Computed values

HSE06@PBE predicts that the (010) surface of PbSO3 (P21/m) (8.0 Å film) has a calculated smallest direct gap of 3.675 eV.
HSE06 hybrid DFT predicts that a (001) film of TiSe2 (about 8 Å thick, with S for the outermost Se) has an ionization potential of 5.92 eV.
r2SCAN meta-GGA gives Mg6FeO8 (Fm-3m, no. 225) a density of states within about 0.4 eV of the Fermi level of 0.106 states/eV per atom, a spin polarisation near the Fermi level of 39.11 % and a largest spin moment on one atom of 3.305 μB.
r2SCAN meta-GGA gives the (110) surface plane of beta-cristobalite-type GeO2 (I-42d, no. 122) (5.4-Å-thick slab) a calculated band gap of 2.93 eV. As measured, bulk GeO2 (rutile, P42/mnm) has a band gap of 4.68 eV (10 K, optical absorption).
r2SCAN meta-GGA gives the (100) surface plane of TiNbGe (P4/nmm, no. 129) (10.8-Å-thick slab) a mean distance to the nearest neighbour of 2.640 Å, a distance between the film's outermost nuclei of 9.501 Å and a shortest distance between two atoms of 2.577 Å.
DFT-LDA gives In substituting for Pb (site 3 of 4) in MgPb7Se8 (P-1) (1 in 14) (remark: doubtful: it includes the strain energy of another functional's geometry) a substitution energy of 0.28 eV.
HSE06 hybrid DFT gives In3Ga5P2As6 (P1, no. 1) a calculated widest gap near the Fermi level of 0.854 eV and a calculated gap between filled and empty levels of 0.854 eV.
PBEsol+DMFT predicts that Ga substituting for B in MnB2SnO6 (R-3) (1 in 8) has a largest lasting moment of a d shell in the paramagnet of 4.880 μB and a largest instantaneous moment of a d shell of 4.892 μB.